Calculated properties

[DFT-PBEsol] half-Heusler TiCoSb (space group F-43m), at 2 GPa (remark: doubtful): directionally averaged hole effective mass (harmonic mean) = 0.759 m_0; vs expt.: TiCoSb (half-Heusler C1b, F-43m) at ambient pressure: hole mass = 1.9 m_e (single crystal, heavy holes, ARPES)
[GLLB-SC] CdZnTe2 (space group P3m1), +1% biaxial strain in the (0001) plane: directionally averaged hole effective mass (harmonic mean) = 0.229 m_0
[DFT (LDA)] tetragonal HfSiO₄ (hafnium silicate) (space group P-42₁m): directionally averaged hole effective mass (harmonic mean) = 2.129 m_0
[DFT (LDA)] rhombohedral Al1 La2 O6 Sc1 (space group R-3), +1.6% (0001) biaxial strain: directionally averaged hole effective mass (harmonic mean) = 0.988 m_0
[DFT-PBE] monoclinic O8 Si3 Ti1 (space group C2/m), +1.5% (010) biaxial strain: directionally averaged hole effective mass (harmonic mean) = 1.653 m_0, E_strain = 4.614 meV per atom, mean biaxial stress (tension positive) = 5.602 GPa
[mBJ] monoclinic Ga1 In1 O3 (space group C2/m), at 4 GPa (remark: doubtful): directionally averaged hole effective mass (harmonic mean) = 2.671 m_0
[DFT-PBE] Ga2AlAs3 (space group Imm2): directionally averaged hole effective mass (harmonic mean) = 0.107 m_0
[DFT-r2SCAN] monoclinic ordered Ga₀.₆₂₅Al₀.₃₇₅P₀.₅As₀.₅ (space group Cm): directionally averaged hole effective mass (harmonic mean) = 0.220 m_0
[DFT-PBEsol] rhombohedral Mg1 O1 S1 Sr1 (space group R3m), at 12 GPa: directionally averaged hole effective mass (harmonic mean) = 0.609 m_0
[vdW-DF-cx] Mg5Zn2O7 (space group Immm): directionally averaged hole effective mass (harmonic mean) = 1.610 m_0
[DFT-r2SCAN] cubic cesium tin bromide (space group Pm-3m): directionally averaged hole effective mass (harmonic mean) = 0.058 m_0, isotropic shear modulus μ (Hill approximation) = 10.13 GPa, Young's modulus (Voigt–Reuss–Hill average) = 26.32 GPa, second-order elastic constant C11 = 50.31 GPa, second-order elastic constant C12 = 7.64 GPa
[DFT-PBEsol] orthorhombic Cs1 Lu1 O6 Ti2 (space group Amm2), at 1.5 GPa: directionally averaged hole effective mass (harmonic mean) = 1.452 m_0